[HSE] HfCoRuGa (space group F-43m, cubic): calculated bandgap = 0.16 eV
[r²SCAN] Ac3RuO6(BO3) (space group P63, hexagonal): calculated bandgap = 0.36 eV
[HSE] YTaN2 (space group R-3m, rhombohedral): calculated bandgap = 0.00 eV
[HSE] CaMo6Te6 (space group P-6, hexagonal): calculated bandgap = 0.00 eV
[HSE] CsErZnSe3 (space group Cmcm, orthorhombic) (remark: 4f levels left out): calculated bandgap = 3.05 eV; vs experiment: optical gap 2.56 eV (for the face normal to the 10.9 Å axis, at an unstated temperature, by optical absorption, on a single crystal)
[HSE] Eu2GdSbO6 (space group I4/m, tetragonal): calculated bandgap = 2.42 eV
[r²SCAN+rVV10] AgHgUBr6 (space group P-31c, trigonal): calculated bandgap = 0.08 eV
[HSE] Mg3Ni3PdO8 (space group R-3m, rhombohedral): calculated bandgap = 3.27 eV
[HSE] Rb3NbPo4 (space group I-43m, cubic): calculated bandgap = 1.45 eV
[r²SCAN] La12Si5Bi (space group Immm): calculated bandgap = 0.00 eV
[r²SCAN+U] rubidium cobalt fluoride (space group Cmcm, orthorhombic): calculated bandgap = 3.84 eV
[HSE] Zn3MnCr8Te16 (space group R3m, rhombohedral): calculated bandgap = 0.36 eV
[HSE] Fr2PCl5 (space group I4mm, tetragonal): calculated bandgap = 3.94 eV
[r²SCAN] Sc2MoInC (space group P4/mmm): calculated bandgap = 0.00 eV
[HSE] Cs2Li2SnCl6 (space group C2/m, monoclinic): calculated bandgap = 4.21 eV
[r²SCAN] TlHF3 (space group C2/c, monoclinic): calculated bandgap = 2.07 eV
[r²SCAN+rVV10] CrV2Se4S2 (space group P3m1, trigonal): calculated bandgap = 0.00 eV
[r²SCAN] K2UB2O7 (space group C2/c): calculated bandgap = 2.50 eV
[HSE] MnSe (space group P63mc): calculated bandgap = 3.28 eV; vs experiment: MnSe (P63mc): band gap 3.5 eV (nanostructure, optical gap)
[r²SCAN] ZnIn2Ga6 (space group P2/m): calculated bandgap = 0.00 eV
[HSE] ScThI6 (space group P-31m): calculated bandgap = 1.44 eV
[HSE] Rb2MoOBr5 (space group I4mm): calculated bandgap = 2.54 eV
[HSE] NaErP2S6 (space group P-1, triclinic) (remark: 4f levels left out): calculated bandgap = 3.57 eV
[HSE] Ag9Ge2O8(NO3) (space group P1, triclinic): calculated bandgap = 1.26 eV